Simulation summary

Task: estimate the PET-OMat-S (machine-learned potential) result for Co5Al4Ge (space group P4/mmm) (remark: without LO-TO splitting).
Answer: ω_max(Γ) 386 cm⁻¹

Task: estimate the r2SCAN+D4 result for Sb4O2S2TeSe (space group P-1) (P-1 order with 67% unlike pairs) (remark: doubtful: it includes the strain energy of another functional's geometry).
Answer: E − E(Cm ordering) 2.187 meV per atom

Task: estimate the OFR2 result for La3YIn4 (space group P4/mmm) (ε_[100] = +1.5%, uniaxial).
Answer: density of electronic states g(E) within roughly 0.2 eV on either side of the Fermi level 0.546 states/eV per atom

Q: What does MACE-MPA-0 (machine-learned potential) give for TlNa2AgO2 (space group I4/mmm)?
A: The Hill shear modulus is 17.78 GPa, the Young's modulus E in the Hill approximation is 46.12 GPa, the elastic stiffness constant C11 is 64.66 GPa, the elastic stiffness constant C12 is 14.68 GPa, the elastic stiffness constant C13 is 27.51 GPa and the elastic stiffness constant C33 is 76.78 GPa.

Q: What does EAM (force field) give for Pt3PdNi4 (space group Pmm2)?
A: The cell volume per atom is 12.8 Å^3/atom.

Q: What does GGA-PBEsol give for Ga3Al5N7Sb (space group P3m1)?
A: The cell volume per atom is 12.7 Å^3/atom.

Task: estimate the mBJ result for Nb2SbO7F (space group Cmmm) (-1.5% biaxial strain parallel to (001)).
Answer: computed band-gap energy 2.85 eV

Task: estimate the HSE result for V3Cu (space group Cmmm).
Answer: heat of formation 0.01 eV/atom

Q: What does SevenNet-l3i5 (machine-learned potential) give for Zr5Fe (space group C2/m)?
A: The Hill shear modulus is 16.50 GPa, the Young's modulus E in the Hill approximation is 46.61 GPa, the VRH Poisson's ratio is 0.412, the speed of sound (longitudinal, polycrystalline) is 4.064 km/s, the polycrystalline transverse sound velocity is 1.570 km/s and the Debye temperature derived from elastic moduli is 191.6 K.

Task: estimate the PET-MAD-S 1.6 (machine-learned potential) result for AuSbTe2 (space group Cmmm) (remark: without LO-TO splitting).
Answer: ω_max(Γ) 175 cm⁻¹

Task: estimate the r²SCAN result for Au5Zn (space group P-62m) (-0.5% uniaxial strain along [0001]).
Answer: average Poisson strain 0.222 %

Q: What does MVS give for Fe2B (space group I4/mcm) (under 1.5 GPa pressure)?
A: The density of electronic states g(E) within roughly 0.2 eV on either side of the Fermi level is 0.465 states/eV per atom, the spin polarization P close to the Fermi level is -56.82 % and the max. atomic spin moment ms is 2.431 μ_B.
Experiment gives Fe2B (tetragonal CuAl2-type, I4/mcm) at ambient pressure an ordered moment of 1.9 μB (for Fe).

Task: estimate the GGA-PBEsol result for IrCu (space group I4_1/amd) (remark: without LO-TO splitting).
Answer: ω_max(Γ) 233 cm⁻¹

Task: estimate the GGA-PBEsol result for Y4PbPTe2 (space group Imma).
Answer: Debye temperature derived from elastic moduli 273.2 K

Task: estimate the B3PW91 result for MgAl2SiO6 (space group P-3m1).
Answer: computed band-gap energy 3.55 eV

Task: estimate the LAK result for TiWPt2Si4 (space group P2/m).
Answer: density of electronic states g(E) within roughly 0.2 eV on either side of the Fermi level 0.373 states/eV per atom

Task: estimate the MACE-MPA-0 (machine-learned potential) result for SbSeO (space group I4/mmm).
Answer: cell volume per atom 20.0 Å^3/atom

Q: What does PBEsol+DMFT give for Ni5Si (space group C2/m)?
A: The computed band-gap energy is 0.00 eV.

Q: What does DFT-LDA give for GaAlP2 (space group P-4m2) (under 2 GPa pressure)?
A: The reciprocal of the direction-averaged inverse hole effective mass is 0.288 m_e.

Task: estimate the r²SCAN result for SrIn2O4 (space group Ama2).
Answer: cell volume per atom 17.6 Å^3/atom
Experiment gives SrIn2O4 (Pnma) a volume of 13.10 Å³/atom (diffraction).

Task: estimate the r2SCAN+rVV10 result for ZnGa2GeO6 (space group P-6m2).
Answer: density of electronic states g(E) within roughly 0.2 eV on either side of the Fermi level 0.064 states/eV per atom

Task: estimate the r²SCAN result for Sr4Al5Cd (space group Amm2).
Answer: mass per unit volume 3.302 g cm⁻³, average nearest-neighbor distance 2.987 angstrom, a 4.631 angstrom, cell parameter along the b axis 4.470 angstrom, c-axis lattice parameter 29.05 angstrom and mean bond length between the Cd site and its 3 nearest neighbours 2.728 angstrom

Q: What does HSE give for RhIn2 (space group Fm-3m)?
A: The heat of formation is -0.45 eV/atom.

Q: What does GGA-PBEsol give for CaTi2O4 (space group Cmcm) (under biaxial strain of +1% in the (001) plane, other dimensions fixed)?
A: The density of electronic states g(E) within roughly 0.4 eV on either side of the Fermi level is 0.433 states/eV per atom, the strain energy is 2.710 meV per atom and the half-trace of the in-plane stress tensor (compression negative) is 4.361 GPa.